Benchmark for La2(HPO3)3 (Pnma)

### Volume
| source | value | notes |
|---|---|---|
| r²SCAN | 12.63 Å³/atom | calculated |
| lab | 12.57 Å³/atom | 295 K, diffraction |